Calculated properties

Within optPBE-vdW, a (100)-oriented surface of Y<sub>2</sub>IrGe (No. 11) (10.7 Å thick film) (remark: doubtful: it includes the strain energy of another functional's geometry) is found to have a surface energy per unit area of 1.2 J/m^2.
La2Mn3RhP4 (P-4m2) was studied in optB88-vdW, where its density of states within about 0.4 eV of the Fermi energy equals 0.815 states/eV per atom.
Within DFT-r2SCAN, a neutral vacant titanium site (13-fold site) in Ti<sub>6</sub>NiBi<sub>2</sub> (No. 157) (supercell of 27 atoms) is found to have a density of states within about 0.4 eV of the Fermi energy of 1.018 states/eV per atom.
Within r²SCAN+rVV10, rutile ruthenium dioxide is found to have a cell volume per atom of 10 A^3/atom. In experiments on it, the volume is 10.46 Å³/atom (diffraction).
Within DFT-r2SCAN, a nanosheet of RuTlOCl<sub>4</sub> (No. 12) (number of layers: 2) is found to have a density of states within about 0.2 eV of the Fermi energy of 0.391 states/eV per atom.
Within HISS, a (001)-oriented surface of NaVF<sub>4</sub> (No. 14) (7.3 Å thick film) is found to have a maximum spin magnetic moment on a single atom of 1.615 μB.
Within DFT-PBEsol, TiRuAgAl (No. 119) is found to have an enthalpy of formation of -0.3 eV atom⁻¹.
Within DFT-PBEsol, a calcium atom occupying an ytterbium lattice site (9-fold site) in Yb<sub>5</sub>Ag<sub>3</sub> (No. 69) (sublattice concentration 1/20) is found to have a unit cell dimension a of 10.87 Å, a unit-cell edge length b of 10.87 Å, a c of 14.21 Å, a doped-site bond distance d<sub>avg</sub>, averaged over the 9 nearest neighbours of 3.341 Å and a volume change per atom of 0.448 %.
A (110)-oriented surface of MgTiAuAg (No. 216) (4.6 Å thick film) was studied in r²SCAN+rVV10, where its surface energy per unit area equals 1.4 J/m^2.
Within rVV10, a (110)-oriented surface of CsCl-type ScIr (6.8 Å thick film) is found to have a computed E<sub>g</sub> of 0.0 eV.
A copper atom occupying a cobalt lattice site in FrCoF<sub>3</sub> (No. 194) (sublattice concentration 1/6) was studied in DFT-PBEsol, where its density of states within about 0.4 eV of the Fermi energy equals 0.584 states/eV per atom, its electron spin polarization in an energy window around E<sub>F</sub> equals -98.86 % and its total spin moment m<sub>s</sub> of the cell equals 16 μB.
Within DFT-r2SCAN, an aluminum atom occupying a tin lattice site in CrRu<sub>2</sub>Sn (No. 166) (sublattice concentration 1/8) is found to have a ΔE<sub>sub</sub> of -1.0 eV.
MgZn<sub>7</sub>S<sub>7</sub>Te (No. 1) was studied in DFT (LDA), where its computed largest gap near E<sub>F</sub> equals 0.867 eV and its computed electronic gap between occupied and empty levels equals 0.867 eV.
A (001)-oriented surface of Ag<sub>4</sub>Si (No. 114) (8.6 Å thick film) was studied in DFT (LDA) (remark: doubtful: it includes the strain energy of another functional's geometry), where its surface energy per unit area equals 1.5 J/m^2.
HfV (No. 221) was studied in DFT-r2SCAN, where its bulk modulus K equals 117 GPa.
Within revTPSS, CaGeO3 wollastonite (P-1) (remark: doubtful: it includes the strain energy of another functional's geometry) is found to have an enthalpy of formation of -2.3 eV atom⁻¹. When CaGeO3 (P-1) is measured, the formation enthalpy is -1280 kJ/mol (298 K, thermochemical tables).
Within DFT-r2SCAN, the (110) surface of MoIr3Al2 (P4/mmm) (4.1 Å film) (remark: doubtful) is found to have a density of states within about 0.2 eV of the Fermi energy of 0.899 states/eV per atom.
Within SCAN+rVV10, a (110)-oriented surface of VMoFe<sub>2</sub> (No. 123) (5.8 Å thick film) (remark: doubtful) is found to have a net magnetization of 0.5 μ_B/atom.
Within DFT-r2SCAN, a cobalt atom occupying a copper lattice site in rhombohedral LaCuO<sub>3</sub> (sublattice concentration 1/8) is found to have a density of states within about 0.4 eV of the Fermi energy of 0.119 states/eV per atom, an electron spin polarization in an energy window around E<sub>F</sub> of -7.78 %, a total spin moment m<sub>s</sub> of the cell of 1.996 μB and a maximum spin magnetic moment on a single atom of 2.557 μB.
Within DFT-PBEsol, Zr2PtGe (P21/m) is found to have a lowest ω<sub>opt</sub>(Γ) (< 0 if imaginary) of 73.67 cm-1.
A neutral vacant cobalt site (14-fold site) in Ti<sub>4</sub>Co<sub>3</sub>Pd (No. 166) (supercell of 32 atoms) was studied in DFT-PBEsol, where its density of states within about 0.4 eV of the Fermi energy equals 1.165 states/eV per atom and its maximum spin magnetic moment on a single atom equals 0.000 μB.
Within DFT-PBEsol, Rh<sub>3</sub>Cu (No. 139) is found to have a cell volume per atom of 13 A^3/atom.
Within DFT-PBEsol, neutral antisite tellurium on the silicon sublattice in Y<sub>8</sub>Si<sub>3</sub>PTe<sub>4</sub> (No. 166) (supercell of 32 atoms) is found to have a density of states within about 0.4 eV of the Fermi energy of 0.285 states/eV per atom.
A nanosheet of ordered Zr<sub>0.5</sub>Ti<sub>0.5</sub>S<sub>2</sub> (No. 10) (1 ML) was studied in rev-vdW-DF2, where its electron affinity (EA) equals 5.9 eV.